compound, space group, case, theory, remark, result, experiment
HfZr3Ir4As4, P-43m, -, BEEF-vdW, -, ΔEf -0.85 eV per atom, -
BaMgTe2, P4/mmm, -, SCAN+rVV10, -, cell volume per atom 36.3 Å³ per atom, -
gadolinium scandium oxide, Pnma, +1% [100] uniaxial strain, rigid-ion Morse (force field), -, cell volume per atom 12.7 Å³ per atom, unstrained GdScO3 (Pnma): volume 12.47 Å³/atom (diffraction)
AlInSSe2, Cc, -, r²SCAN, -, highest Γ-point phonon frequency of the simulation cell 492.9 cm⁻¹; enthalpy of mixing ΔH_mix from the Cc end members Al2SSe2 and In2SSe2 3.056 meV/atom, -
MgScGa2, P4/mmm, -, AM05, -, DOS within ~0.2 eV of EF 0.302 states/eV per atom, -
VHg2, I4/mmm, -, WC, doubtful: it includes the strain energy of another functional's geometry, ΔEf 0.13 eV per atom, -
Y2CoZnC, P4/mmm, -, r²SCAN, -, ΔEf -0.41 eV per atom, -
zinc carbodiimide, I-4m2, -, r²SCAN-L, -, conduction-band effective mass 0.66 m0, -
B4Al3NP6, R3m, -, SevenNet-0 (machine-learned potential), without LO-TO splitting, highest-frequency Γ mode without LO–TO splitting 849 cm⁻¹, -
Sc4GaAlN6, Amm2, in the unit cell of Sc4InAlN6, DSH, -, calculated direct band gap 1.984 eV, -
NaZnAsO4, I-4, +1% uniaxial strain along [100], DFT-LDA, -, strain energy per atom 0.157 meV/atom; stress along the uniaxial loading direction (positive for tension) 0.402 GPa, -
Hf2GeSiO8, C2/m, -, GGA-PBEsol, -, Debye temperature from elastic constants 607.3 K, -